Calculated properties

HSE06 hybrid DFT predicts that SnCa2S2O2 [Pbam] has a formation enthalpy of -1.81 eV per atom.
SCAN predicts that a Cd substitutional on Ti in Cr3Si-type PtTi3 (16.7% Cd substitution) has a mean density of states in a window of roughly ±0.4 eV centred on EF of 1.010 states/eV per atom.
HSE06 hybrid DFT gives the (100) surface of GaAlBAs3 [Imm2] (9.4 Å film) a calculated Eg (direct) of 1.252 eV.
r2SCAN+rVV10 gives VGaO2 [R-3m] a mean density of states in a window of roughly ±0.2 eV centred on EF of 0.618 states/eV per atom and an average band velocity magnitude at EF of 2.873 10⁵ m/s.
HSE06 hybrid DFT gives a Hf substitutional on Ti in TiZr2GeO8 [C222] (1 out of 4) (remark: doubtful: it includes the strain energy of another functional's geometry) a substitutional energy of -1.24 eV.
DD-RSH-CAM gives RbPbSbCl6 [P312] a calculated largest spacing between adjacent energy levels near the Fermi level of 5.073 eV and a calculated E_LUMO − E_HOMO of 5.073 eV.
HSE06 hybrid DFT gives a neutral Se-on-S antisite (site 3 of 3) in GaAsS3Se [P1] (36 atoms per supercell) a calculated largest spacing between adjacent energy levels near the Fermi level of 2.403 eV and a calculated E_LUMO − E_HOMO of 2.403 eV.
HSE06 hybrid DFT predicts that Mg6Se2STe3 [P31m] has an energy relative to the composition-weighted average of Mg2SeTe and Mg2STe in their P3m1 forms of -1.150 meV per atom.
HSE06 hybrid DFT predicts that the (110) facet of VWO4 [I41md] (4.7 Å thin film) has a valence band maximum below the vacuum level of 5.99 eV.
r2SCAN+rVV10 predicts that the (100) surface of Sn2SbSe4 [Fdd2] (6.9 Å film) has a workfunction of 5.40 eV.
DFT (PBEsol) predicts that Cu8Ag4O15F [P1] has a mean density of states in a window of roughly ±0.4 eV centred on EF of 0.466 states/eV per atom.
DFT (PBEsol) gives GaMn2Ge [I4mm] a formation enthalpy of -0.19 eV per atom.
DFT-LDA gives the (11-20) surface of YCuP [P-6m2] (5.8 Å film) a workfunction of 4.04 eV.
r2SCAN+SOC predicts that a Se substitutional on S (6-fold site) in La3NOS2 [C2/m] (1 out of 8) (remark: doubtful: it includes the strain energy of another functional's geometry) has a substitutional energy of 0.24 eV.
In the lab, In2Te3 (F-43m) shows a volume of 35.18 Å³/atom (diffraction). MACE-MPA-0+D3(BJ) (machine-learned potential) predicts that In2Te3 (indium(III) telluride) [C2/m] has a volume of 34.2 Å3/atom.
HSE06 hybrid DFT gives the (010) facet of PtSn4-type Sn4Ir (23.0 Å thin film) (remark: doubtful: it includes the strain energy of another functional's geometry) a surface energy per unit area of 0.71 J m⁻².
DFT-LDA gives the (001) facet of Ge (germanium) [P42/mnm] (film thickness: 10.0 Å, termination: H) (remark: doubtful: it includes the strain energy of another functional's geometry) a surface formation energy with respect to the bulk and H2 molecules of 0.056 J m⁻².
rev-vdW-DF2 gives Ga4SbAs3 [Cm] (remark: doubtful: it includes the strain energy of another functional's geometry) an energy relative to the composition-weighted average of GaAs and GaSb in their P63mc forms of 24.69 meV per atom.
PET-OMat-S (machine-learned potential) predicts that Cr2MnAg2S6 [C2/m] has a volume of 20.7 Å3/atom.
BEEF-vdW gives a Cd substitutional on Pd (next to 2 Mg, 4 Mn and 6 Pd) in Pd5Mn2Mg [C2/m] (1 out of 20) a mean density of states in a window of roughly ±0.4 eV centred on EF of 0.428 states/eV per atom, a spin polarization P close to the Fermi level of 0.72 %, a total spin moment per cell of 0.241 μB and a highest spin moment of any atom of 3.869 μB.
r2SCAN+SOC gives a W substitutional on vanadium in AlV3Nb2 [R-3m] (1 out of 12) a mean density of states in a window of roughly ±0.4 eV centred on EF of 0.993 states/eV per atom.
SevenNet-l3i5+D3(BJ) (machine-learned potential) predicts that Ba2SrNb2O8 [R-3m] has an elastic tensor component C44 of 4.09 GPa, a highest Γ-point phonon frequency of the simulation cell of 861.1 cm-1 and an isotropic Poisson ratio (VRH) of 0.409.
DFT (PBEsol) predicts that a neutral interstitial B atom in RhIr3Nb4 [Pmmm] (32-atom supercell, elemental reference states) has a ΔEf of -0.03 eV.
DFT (PBEsol) predicts that the (11-20) surface of SrHOBr [P63mc] (6.2 Å film) has a conduction band minimum below the vacuum level of 1.83 eV.